r2SCAN meta-GGA run on Al3Ga3S6TeSe2 in Cm, +2% biaxial strain in the (001) plane (remark: doubtful) finished: mean electron mass = 0.29 m_e
r2SCAN meta-GGA run on TaAgO3 in Pm-3m, No. 221 finished: bulk modulus = 227 GPa
AK13 run on zircon VScO4, +1% (001) biaxial strain finished: computed band gap = 3.19 eV; vs experiment: unstrained VScO4 (I41/amd): optical gap = 3.49 eV (77 K, lowest band of the luminescence excitation spectrum)
BEEF-vdW run on TiPbSe in P4/nmm finished: volume = 22.9 Å³/atom
r2SCAN+D3(BJ) run on ZrTeFI in R3m finished: density = 6.004 g/cm³, mean distance to the nearest neighbour = 2.643 Å, lattice constant a = 3.939 Å, mean distance from the F site to its 3 nearest neighbours = 2.278 Å
DFT (PBEsol) run on double perovskite PtNiLa2O6, FM finished: net moment = 0.20 μB/atom
r2SCAN meta-GGA run on Ti5Mo3 in P4/mmm, -2.25% uniaxial strain along [001] finished: lattice constant a = 3.248 Å, lattice constant c = 12.25 Å, density = 6.772 g/cm³, mean distance to the nearest neighbour = 2.685 Å, shortest distance from Ti to its first shell of neighbours = 2.648 Å, longest distance from Ti to its first shell of neighbours = 3.248 Å
PET-OMat-S (machine-learned potential) run on BiPb4Nb4Sb3 in I4mm, No. 107 finished: lowest optical phonon at the zone centre (negative if imaginary) = 22.66 cm⁻¹
GW (G0W0 from r2SCAN) run on HfBa2OS3 in Immm, No. 71 finished: computed band gap = 3.08 eV
MACE-MPA-0 (machine-learned potential) run on AuCuSe in Cmcm finished: lowest optical phonon at the zone centre (negative if imaginary) = 38.17 cm⁻¹
WC run on MgO in Pm-3m, No. 221, under 8 GPa finished: mean electron mass = 0.29 m_e
MEAM (force field) run on Rh in Cmcm, No. 63 finished: volume = 13.9 Å³/atom; vs experiment: Rh (Fm-3m): volume = 13.75 Å³/atom (diffraction)
r2SCAN+D3(BJ) run on CFN in Pmmn, No. 59 finished: energy of formation = -0.10 eV/atom
HSE06 hybrid DFT run on Ga2In3P5 in P4/mmm, No. 123 (remark: doubtful) finished: density of states within about 0.2 eV of the Fermi level = 0.278 states/eV per atom
HSE06 hybrid DFT run on AlPt6Hf in Amm2, No. 38 finished: computed band gap = 0.00 eV
revTPSS run on Ti2ZrSrO7 in C2, No. 5, using the CaZrTi2O7 cell parameters (remark: doubtful) finished: mean electron mass = 2.75 m_e
r2SCAN+D3(BJ)-ATM run on C4H5IN2O in P-1, No. 2 (remark: doubtful) finished: mean electron mass = 1.47 m_e
r2SCAN meta-GGA run on Sb2S3 in R-3c, No. 167 finished: onset of strong absorption (10 per μm) = 1.954 eV, reflectance at 589 nm = 37.12 %, refractive index at 589 nm = 4.028, extinction coefficient at 589 nm = 0.586, refractive index at 193 nm = 1.224, extinction coefficient at 193 nm = 1.546; vs experiment: Sb2S3 (amorphous): refractive index = 2.943 (at 800 nm, ellipsometry)
r2SCAN+rVV10 run on In2Cu5 in Cccm, No. 66 finished: energy of formation = -0.02 eV/atom
DFT (PBEsol) run on ScBiO3 in Cc, at 5 GPa finished: volume = 12.9 Å³/atom; vs experiment: ScBiO3 (C2) at ambient pressure: volume = 13.73 Å³/atom (diffraction)
DFT-LDA run on AuKH3 in I4/mmm, No. 139 finished: computed band gap = 1.63 eV
DFT (PBEsol) run on PbCdSeTe in P4/nmm, No. 129, under 4 GPa (remark: doubtful) finished: reflectance at 589 nm = 58.36 %, refractive index at 589 nm = 5.131
PET-OMat-S (machine-learned potential) run on Ga4In2PSb5 in Cm, No. 8 (remark: without LO-TO splitting) finished: top optical phonon = 303 cm-1
PET-OMat-S (machine-learned potential) run on SnNa2SeTe in P21/m, No. 11 finished: energy of formation = -0.73 eV/atom